With PBE, we obtain for CaCo2Si3 [P6/mmm, No. 191] a calculated Eg sampled on the k-grid (possibly larger than the full-zone gap, set to 0 when less than 0.1 eV) of 0.00 eV.

Calculations on GeNiRu [P6_3/mmc, No. 194] with LDA yield a formation enthalpy of -0.07 eV per atom.

In experiments on unstrained Sr4PtO6 (R-3c), the volume is 14.81 Å³/atom (diffraction). Calculations on Sr4PtO6 [R-3c] (+2% uniaxial strain along [1-100]) with SevenNet-0 (machine-learned potential) yield an atomic volume of 15.5 A^3/atom.

With RPBE+D3, we obtain for GaInSe2 [P6_3mc, No. 186] an atomic volume of 27.8 A^3/atom.

With PET-MAD-S 1.6+D3(BJ) (machine-learned potential), we obtain for Co2GeSi [P2_1, No. 4] ([001] axis strained uniaxially by -1.2%) an atomic volume of 10.9 A^3/atom.

With PBEsol, we obtain for GeSnTa2 [P3m1, No. 156] a calculated electronic band gap of 0.00 eV.

Calculations on NbSe2SnTe2 [P2/m, No. 10] with rev-vdW-DF2 yield a formation enthalpy of -0.40 eV per atom.

With r²SCAN+rVV10, we obtain for PbSnAs2 [R3m] a conduction-band effective mass of 0.37 m_0.

Calculations on As2K4Zn [C222_1, No. 20] with PBEsol yield a formation enthalpy of -0.41 eV per atom.

With PBE, we obtain for Si2TaTi [Pmm2, No. 25] an atomic volume of 15.3 A^3/atom.

With MACE-MPA-0 (machine-learned potential), we obtain for Sc6InN7 [R-3m] (-2% uniaxial strain along [11-20]) a strain energy per atom of 5.533 meV/atom and a uniaxial stress (tension positive) of -7.692 GPa.

Calculations on SnSi7Ge8 [P-4m2] (at 6 GPa) with GFN1-xTB (tight binding) yield an atomic volume of 22.1 A^3/atom.

Experiment gives BN (F-43m) a volume of 5.91 Å³/atom (diffraction). With AM05, we obtain for w-boron nitride an atomic volume of 5.9 A^3/atom.

Calculations on vanadium monoxide [I4/mmm, No. 139] with RPBE yield a density of states N(E) averaged over approximately EF ± 0.4 eV of 0.486 states/eV per atom and a largest local magnetic moment (spin contribution) of 2.059 μB.

Experimentally, CsBr (Pm-3m) has a density of 4.44 g/cm³ (Tl-activated scintillator) and a = 4.289 Å (CsCl type). Calculations on CsCl-type cesium bromide with PBE yield a theoretical density of 4.184 g/cm3, a mean nearest-neighbour distance of 3.800 Å, a cell parameter a of 4.387 Å and a ⟨d⟩ from the Br site to its 8 NNs of 3.800 Å.

Calculations on NbSe8Sn2W [P3m1, No. 156] (at 6 gigapascals) with rev-vdW-DF2 yield a density of states N(E) averaged over approximately EF ± 0.4 eV of 0.427 states/eV per atom.

Calculations on Al2BiO6Sc [R3, No. 146] ([0001] axis strained uniaxially by +1.6%) with PBE yield a static dielectric constant of 27.9.

Calculations on Br5LiNa4 [I4/mmm, No. 139] ([001] axis strained uniaxially by -0.5%) with HSEsol yield a calculated electronic band gap of 5.12 eV.

With PBEsol, we obtain for AlGa2InSb4 [R3m, No. 160] an atomic volume of 30.2 A^3/atom.

Experiment gives unstrained SiO2 (P3121) a volume of 12.58 Å³/atom (diffraction). With MACE-MPA-0 (machine-learned potential), we obtain for silica [Ima2, No. 46] (+2.25% biaxial strain parallel to (100)) an atomic volume of 18.9 A^3/atom.

Calculations on Cu2Na2SeTe [P4mm, No. 99] with PBEsol (remark: doubtful: it includes the strain energy of another functional's geometry) yield a formation enthalpy of -0.49 eV per atom.

Calculations on a 2D form of GeSSe with HSE06 (remark: doubtful: the step to a band edge, which was taken from another method's bands, may not hold here) yield a calculated lowest direct band-gap energy E_dir of 1.429 eV.

With PBEsol, we obtain for AlBN2 [Cm, No. 8] (+1.6% biaxial strain parallel to (100)) a longest center-to-vertex distance in the B coordination polyhedron of 1.530 Å and an ε⊥ (normal to the (100) plane) of -1.334 %.

Calculations on BrCu2P [P-6m2, No. 187] with HSE03 yield a calculated electronic band gap of 0.00 eV.

Calculations on PSbScV [P6_3mc, No. 186] (at 20 gigapascals) with PBE yield an atomic volume of 16.2 A^3/atom.

Calculations on cerium hexaboride [Pm-3m, No. 221] with PBEsol yield a net magnetization of 0.08 Bohr magnetons per atom.

Calculations on Li2O2Ta [P-3m1, No. 164] (under +1.5% shear between [010] and [100]) with PBEsol yield a density of states N(E) averaged over approximately EF ± 0.2 eV of 0.169 states/eV per atom, a strain energy per atom of 0.274 meV/atom and a shear stress τ of 0.663 GPa.

Calculations on CaCl4Mg [P2/m, No. 10] with LDA (VWN) yield a calculated lowest direct band-gap energy E_dir of 4.630 eV.

With PBE, we obtain for CdCu3Mg2Sb4 [P-42m, No. 111] (at 6 gigapascals) a calculated electronic band gap of 0.00 eV.

With PBEsol, we obtain for Ag3Ga5 [Amm2] (remark: doubtful) a density of states N(E) averaged over approximately EF ± 0.2 eV of 0.301 states/eV per atom.

With r2SCAN, we obtain for Ge2NbO6Zr [Amm2, No. 38] a theoretical density of 5.128 g/cm3, a mean nearest-neighbour distance of 1.925 Å, a cell parameter a of 8.197 Å, a b of 5.779 Å, a c of 5.816 Å and a ⟨d⟩ from the Nb site to its 4 NNs of 2.011 Å.

With SCAN, we obtain for a 2D form of HfS4Zr (remark: doubtful: it includes the strain energy of another functional's geometry) a formation enthalpy of -1.81 eV per atom.